Computed values

ScOs2 (#194) was studied in r2SCAN, where its lattice constant a equals 5.188 Å and its lattice constant c equals 8.499 Å. Experiment gives it a = 5.188, c = 8.505 Å (MgZn2 type (C14)).

γ-indium monoselenide (#160) was studied in vdW-DF3-opt2, where its lattice constant a equals 4.048 Å and its lattice constant c equals 24.967 Å. Experimentally, InSe (R3m) has a = 4.015 Å (rhombohedral).

Within revPBE+D3, mercury chromium selenide (HgCr2Se4) (#227) (remark: D3 may have made this false) is found to have a lattice constant a of 10.661 Å. In the lab, it shows a = 10.743 Å (spinel).

Within r²SCANh, strontium lithium nitridoaluminate (LiSrAl3N4) (#2) is found to have a lattice constant a of 5.825 Å, a lattice constant b of 7.457 Å, a lattice constant c of 9.896 Å, a cell angle α of 83.63 degrees, a cell angle β of 76.83 degrees and a cell angle γ of 79.59 degrees.

cerium tetraboride (CeB4) (#127) was studied in revTPSS, where its lattice constant a equals 7.138 Å and its lattice constant c equals 4.044 Å. In the lab, CeB4 (P4/mbm) shows a = 7.202, c = 4.093 Å (tetragonal).

Within BEEF-vdW, cotunnite-type thorium(IV) sulfide is found to have a lattice constant a of 7.309 Å, a lattice constant b of 4.323 Å and a lattice constant c of 8.678 Å. When ThS2 (Pnma) is measured, a = 7.263, b = 4.267, c = 8.617 Å (diffraction, on the paper's own axes).

Within PBEsol, neodymium tetraboride (NdB4) (#127) is found to have a lattice constant a of 7.190 Å and a lattice constant c of 4.086 Å. Measurements on NdB4 (P4/mbm) find a = 7.219, c = 4.102 Å (tetragonal).

rocksalt lithium chloride (#225) was studied in MS2, where its lattice constant a equals 5.086 Å. Experiment gives LiCl (Fm-3m) a = 5.14 Å (rock-salt, 323 K, salt in PDMS foam, dry N2, partly dehydrated, in situ XRD).